Computed values

compound & space group & system & functional & remark & result & experiment \\
\hline
Hf$_2$GeSiO$_8$ & I$\bar{4}$m2 & in the Hf$_2$SnSiO$_8$ lattice & PBEsol & - & bulk modulus 167 GPa & - \\
Ti$_2$ZrHfO$_8$ & Cm & - & PBEsol & - & theoretical band gap 3.37 eV & - \\
MnSiN2 & Pna21 & - & r2SCAN & - & volume 10.7 Å³/atom & volume 10.83 Å³/atom (diffraction) \\
Mo$_2$S$_3$Se & - & isolated sheet, isotropic in-plane strain of +2.4% & LDA & - & theoretical smallest direct gap 1.363 eV & - \\
Nb$_2$PbLi$_2$O$_7$ & I4/mmm & - & r²SCAN+rVV10 & - & volume 11.7 Å³/atom & - \\
Zn$_3$MgO$_4$ & P3m1 & under biaxial strain of -0.5% in the (0001) plane & PBEsol & - & theoretical smallest direct gap 1.139 eV & Mg0.25Zn0.75O (alloy, wurtzite, P63mc): band gap 3.8 eV (film, 300 K, optical absorption) \\
MoWO$_4$ & Cmmm & - & r2SCAN & doubtful: it includes the strain energy of another functional's geometry & energy of formation -2.06 eV/atom & - \\
SnHfO$_4$ & Cmmm & under biaxial strain of +3% in the (001) plane & GW (G0W0 from PBE) & - & theoretical smallest direct gap 3.721 eV & - \\